Computed values

Task: estimate the DFT (r2SCAN) result for trigonal BaInIO$_6$ in P312 (600 K).
Answer: phonon thermal conductivity along the a axis 2.3 W/mK, b-direction phonon thermal conductivity k$_{ph}$ 2.3 W/mK and c-axis phonon thermal conductivity k$_{ph}$ 1.6 W/mK

Task: estimate the DFT (r2SCAN) result for DyOF in R-3m.
Answer: rms vibrational amplitude of dysprosium along a single axis at T = 298 K 0.062 Å, rms vibrational amplitude of oxygen along a single axis at T = 298 K 0.072 Å and rms vibrational amplitude of fluorine along a single axis at T = 298 K 0.086 Å

Q: What does r2SCAN+U+rVV10 give for gamma-FeO(OH) in Cmc2$_1$ (600 K)?
A: The phonon thermal conductivity along the a axis is 11 W/mK, the b-direction phonon thermal conductivity k$_{ph}$ is 3.1 W/mK and the c-axis phonon thermal conductivity k$_{ph}$ is 11 W/mK.

Q: What does r2SCAN+rVV10 give for orthorhombic LaScSe$_3$ in Pnma (600 K)?
A: The third-order force as a percentage of the second-order force for classical thermal displacements is 24, the four-phonon percentage of the total scattering rate of heat-carrying phonons is 15 and the coherence contribution to lattice thermal conductivity in percent is 30.

Task: estimate the HSE06 + spin-orbit coupling result for conduction-band electrons in tetragonal Hf$_3$GeO$_8$ in I$\bar{4}$2m.
Answer: peak τ-scaled power factor σS²/τ at room temperature 26 ×10¹⁰ W/(m K² s), peak τ-scaled power factor σS²/τ at 600 K 52 ×10¹⁰ W/(m K² s) and peak τ-scaled power factor σS²/τ at 900 K 60 ×10¹⁰ W/(m K² s)

Task: estimate the HSE06 + spin-orbit coupling result for conduction-band electrons in tetragonal Pt$_5$AlP in P4/mmm.
Answer: thermopower S with 1e+18 carriers/cm³ at 600 K 1 uV/K, thermopower S with 1e+19 carriers/cm³ at 600 K 1 uV/K, thermopower S with 1e+20 carriers/cm³ at 600 K 0 uV/K and thermopower S with 1e+21 carriers/cm³ at 600 K -7 uV/K

Q: What does r2SCAN + spin-orbit coupling give for conduction-band electrons in trigonal In$_2$AlF$_9$ in P321?
A: The thermopower S with 1e+18 carriers/cm³ at 900 K is -554 uV/K, the thermopower S with 1e+19 carriers/cm³ at 900 K is -357 uV/K and the thermopower S with 1e+20 carriers/cm³ at 900 K is -172 uV/K.

Task: estimate the DFT (r2SCAN) result for rhombohedral TlBe$_2$(BO$_3$)F$_2$ in R32 (remark: signs depend on the cell's orientation).
Answer: electrooptic constant r$_{11}$ -0.54 pm/V and electrooptic constant r$_{41}$ 0.13 pm/V

Q: What does DFT (r2SCAN) give for rhombohedral Li$_4$OsH$_6$ in R$\bar{3}$c?
A: The ω$_{max}$ is 1958 1/cm, the average phonon frequency ⟨ω⟩ is 707 1/cm, the Debye characteristic temperature from the first moment of the phonon spectrum is 1356 K, the largest phonon DOS gap is 749 1/cm, the zero-point vibrational energy (ZPVE) is 131.5 meV atom⁻¹ and the heat capacity per unit mass at constant volume and 298 K is 0.664 kJ/(kg K).

Task: estimate the HSE06 + spin-orbit coupling result for conduction-band electrons in rock-salt NaH.
Answer: thermopower S with 1e+18 carriers/cm³ at 600 K -635 uV/K, thermopower S with 1e+19 carriers/cm³ at 600 K -437 uV/K, thermopower S with 1e+20 carriers/cm³ at 600 K -244 uV/K and thermopower S with 1e+21 carriers/cm³ at 600 K -86 uV/K

Q: What does DFT (r2SCAN) give for Fe2MnSi in Fm-3m?
A: The relative volume increase due to zero-point motion is 0.62 % of volume, the V(300 K) is 10.92 Å3/atom, the ρ(300 K) is 7.40 g cm⁻³, the B$_{static}$ is 217 GPa, the bulk modulus at 0 K is 209 GPa and the bulk modulus at room temperature is 203 GPa.
Measurements on it find a volume of 10.92 Å³/atom (diffraction).

Q: What does r2SCAN + spin-orbit coupling give for monoclinic GeS in P2$_1$/m (remark: The undoped crystal's own electrons and holes change the coefficient by 10 μV/K or more up to 10¹⁹ per cm³ at 600 K and up to 10¹⁹ at 900 K, and the second set's often at heavier doping and lower temperature too. Those values hang on the gap, and on giving electrons and holes the same relaxation time. r2SCAN usually makes a gap too narrow. HSE06 gives these bands a gap of 0.47 eV)?
A: The S (undoped, 300 K) is 8 uV/K, the S (undoped, 600 K) is 1 uV/K and the S (undoped, 900 K) is -3 uV/K.